silver gold sulfide (AgAuS2) (space group #12) (-1% uniaxial strain along [100]) was studied in rVV10, where its density of states within about 0.2 eV of the Fermi energy equals 0.116 states/eV per atom, its E(ε) − E(0) equals 0.157 meV atom⁻¹ and its longitudinal stress in uniaxial tension (+) or compression (−) equals -0.222 GPa. vanadium iridium silicide (V2Ir3Si) (space group #123) was studied in LDA (VWN), where its density of states within about 0.2 eV of the Fermi energy equals 0.676 states/eV per atom. V3Al (space group P4/mmm) was studied in GGA-PBEsol, where its density of states within about 0.2 eV of the Fermi energy equals 0.725 states/eV per atom and its Fermi-surface average of v_F equals 2.840 10⁵ m/s. Within LDA, Cu2CdSnSeTe3 (space group #8) (+1.5% uniaxial strain along [010]) is found to have a density of states within about 0.2 eV of the Fermi energy of 0.050 states/eV per atom, an E(ε) − E(0) of 1.196 meV atom⁻¹ and a longitudinal stress in uniaxial tension (+) or compression (−) of 0.942 GPa. HfSnS2Te2 (space group #156) (+3% uniaxial strain along [11-20]) was studied in SCAN, where its density of states within about 0.2 eV of the Fermi energy equals 0.176 states/eV per atom. Within HSE, DyRuAsO (space group P4/nmm) (on the lattice of LaRuAsO) is found to have a density of states within about 0.2 eV of the Fermi energy of 0.164 states/eV per atom, an electron spin polarization in an energy window around E_F of -1.72 % and a maximum local spin moment of 4.945 Bohr magnetons. When DyRuAsO (Pmmn) is measured, the ordered moment is 7.6 μB (for Dy, give or take 0.1, at 1.5 K, by neutron diffraction, on a polycrystal). Within LDA, TiAu2 intermetallic (space group #139) is found to have a density of states within about 0.2 eV of the Fermi energy of 0.745 states/eV per atom, a Fermi-surface average of v_F of 1.785 10⁵ m/s, an electron spin polarization in an energy window around E_F of 17.42 % and a maximum local spin moment of 0.209 Bohr magnetons. Within LDA, titanium tungsten carbide (TiW2C2) (space group #71) (on the lattice of TiNb2C2) is found to have a density of states within about 0.2 eV of the Fermi energy of 0.458 states/eV per atom. titanium gallium carbide (Ti2GaC) (space group #166) was studied in MS-PBEl, where its density of states within about 0.2 eV of the Fermi energy equals 0.324 states/eV per atom and its Fermi-surface average of v_F equals 4.603 10⁵ m/s. FeNi2HgN (space group P4/mmm) (on the lattice of FeNi2ZnN) was studied in LDA (VWN), where its density of states within about 0.2 eV of the Fermi energy equals 0.902 states/eV per atom, its electron spin polarization in an energy window around E_F equals -20.34 % and its maximum local spin moment equals 1.668 Bohr magnetons. Within rSCAN, MoPtAl2 (space group P4/mmm) (-3% biaxial strain in the (001) plane, other dimensions held) is found to have a density of states within about 0.2 eV of the Fermi energy of 0.657 states/eV per atom, a Fermi-surface average of v_F of 3.345 10⁵ m/s, an E(ε) − E(0) of 37.34 meV atom⁻¹ and an average in-plane stress (tensile positive) of -14.58 GPa. L21 ZrNi2Sn was studied in r²SCAN, where its density of states within about 0.2 eV of the Fermi energy equals 0.547 states/eV per atom, its Fermi-surface average of v_F equals 3.865 10⁵ m/s, its isotropically averaged Drude plasma energy equals 4.010 eV and its bulk resistivity × MFP, directional mean equals 13.67 10⁻¹⁶ Ω m². Within optB88-vdW, HfZrS3Te (space group #156) (+0.75% biaxial strain in the (0001) plane) is found to have a density of states within about 0.2 eV of the Fermi energy of 0.209 states/eV per atom, an E(ε) − E(0) of 1.069 meV atom⁻¹ and an average in-plane stress (tensile positive) of 0.984 GPa. Within rev-vdW-DF2, ruthenium iridium silicide (Ru2IrSi3) (space group #123) is found to have a density of states within about 0.2 eV of the Fermi energy of 0.544 states/eV per atom. ScAu5 intermetallic (space group #123) (on the lattice of YAu5) was studied in GGA-PBEsol, where its density of states within about 0.2 eV of the Fermi energy equals 0.388 states/eV per atom, its isotropically averaged Drude plasma energy equals 5.242 eV, its basal-plane Drude plasma energy ħω_p equals 5.458 eV, its Drude ħω_p (c-axis component) equals 4.780 eV, its bulk resistivity × MFP, directional mean equals 13.07 10⁻¹⁶ Ω m² and its basal-plane resistivity scaling figure of merit (ρ_0λ) equals 12.74 10⁻¹⁶ Ω m². vanadium tetraphosphide (VP4) (space group #15) (-0.8% biaxial strain in the (100) plane) was studied in MS1, where its density of states within about 0.2 eV of the Fermi energy equals 0.451 states/eV per atom. Cu4Sn intermetallic (space group #87) (+0.8% biaxial strain in the (001) plane) was studied in HSE, where its density of states within about 0.2 eV of the Fermi energy equals 0.181 states/eV per atom, its E(ε) − E(0) equals 0.780 meV atom⁻¹ and its average in-plane stress (tensile positive) equals 0.990 GPa. MnPd5 intermetallic (space group #65) was studied in LDA, where its density of states within about 0.2 eV of the Fermi energy equals 1.246 states/eV per atom, its electron spin polarization in an energy window around E_F equals 15.65 % and its maximum local spin moment equals 3.769 Bohr magnetons. Within GGA-PBEsol, PdCu4 intermetallic (space group #87) (+2.25% uniaxial strain along [001]) is found to have a density of states within about 0.2 eV of the Fermi energy of 0.325 states/eV per atom, an E(ε) − E(0) of 1.588 meV atom⁻¹ and a longitudinal stress in uniaxial tension (+) or compression (−) of 1.966 GPa. Ta8Al intermetallic (space group #139) (+1% biaxial strain in the (001) plane, other dimensions held) was studied in r²SCAN+SOC, where its density of states within about 0.2 eV of the Fermi energy equals 1.010 states/eV per atom, its E(ε) − E(0) equals 4.701 meV atom⁻¹ and its average in-plane stress (tensile positive) equals 3.957 GPa. Within r²SCAN, V3Pd4 intermetallic (space group #191) is found to have a density of states within about 0.2 eV of the Fermi energy of 0.845 states/eV per atom. Sc2Pd2LiAu intermetallic (space group #38) was studied in r²SCAN, where its density of states within about 0.2 eV of the Fermi energy equals 0.623 states/eV per atom. Within AM05, YZn2Ga2 (space group I4/mmm) (at 4.5 GPa) is found to have a density of states within about 0.2 eV of the Fermi energy of 0.227 states/eV per atom. NbRuIrCo intermetallic (space group #47) (+1.6% biaxial strain in the (001) plane, other dimensions held) was studied in GGA-PBEsol, where its density of states within about 0.2 eV of the Fermi energy equals 0.861 states/eV per atom, its Fermi-surface average of v_F equals 4.029 10⁵ m/s, its E(ε) − E(0) equals 13.97 meV atom⁻¹ and its average in-plane stress (tensile positive) equals 9.852 GPa.